When monoclinic GaCuBr₄ [P2/m, monoclinic] is calculated with MACE-MPA-0+D3(BJ) (machine-learned potential), the volume is 25.3 A^3/atom. We ran rigid-ion Morse (force field) on trigonal ZnMgO₂ [P3m1, trigonal] (+1.5% (0001) biaxial strain) and found that its volume is 11.9 A^3/atom. When trigonal CrWS₂Se₂ [P3m1, trigonal] is calculated with PBE+D3(BJ), the volume is 17.7 A^3/atom. When rhombohedral Al₂PN [R3m, rhombohedral] is calculated with GGA-PBE, the volume is 15.3 A^3/atom. When orthorhombic ScGeSbTe₄ [F222, orthorhombic] (F222-type ordering) is calculated with PET-OMat-S (machine-learned potential), the volume is 30.8 A^3/atom. We ran GGA-PBEsol on tetragonal LaB₁₂Pb [P4/mmm, tetragonal] (-1% (001) biaxial strain) and found that its volume is 10.1 A^3/atom. In experiments on BaSi (Cmcm) at ambient pressure, the volume is 30.97 Å³/atom (diffraction). We ran r²SCAN on orthorhombic barium monosilicide (BaSi) [Cmcm, orthorhombic] (1 GPa) and found that its volume is 31.0 A^3/atom. In the lab, Ir (Fm-3m) shows a volume of 14.15 Å³/atom (diffraction). We ran LDA on fcc iridium [Fm3̄m, cubic] and found that its volume is 13.9 A^3/atom. We ran LDA on Ga3PAsSb [P3m1] (+1.5% biaxial strain in the (0001) plane) and found that its volume is 23.7 A^3/atom. We ran r²SCAN on Ti2N2O [I4/mmm] and found that its volume is 14.1 A^3/atom. When monoclinic Zr₃Hf₃N₄ [Cm, monoclinic] (+2% [001] uniaxial strain) is calculated with GGA-PBEsol, the volume is 14.0 A^3/atom. When trigonal Sn₆Cu₅Au [P3̄m1, trigonal] (-1.5% (101̄0) biaxial strain) is calculated with PET-OMat-S (machine-learned potential), the volume is 19.9 A^3/atom. When tetragonal mercuric silicofluoride (HgSiF₆) [P4/mmm, tetragonal] is calculated with PBE+D3(BJ), the volume is 18.9 A^3/atom. We ran PET-OMat-S (machine-learned potential) on hexagonal Ag₃Ca₃P₂As [P6̄, hexagonal] and found that its volume is 20.7 A^3/atom. Measurements on unstrained Mg2P2O7 (C2/m) find a volume of 10.69 Å³/atom (diffraction). When β-Mg2P2O7 [C2/m] (-1.6% biaxial strain in the (001) plane) is calculated with MACE-MPA-0 (machine-learned potential), the volume is 10.8 A^3/atom. When ZnS (P63mc) is measured, the volume is 19.81 Å³/atom (diffraction). We ran LDA on wurtzite zinc monosulfide [P6₃mc, hexagonal] and found that its volume is 18.5 A^3/atom.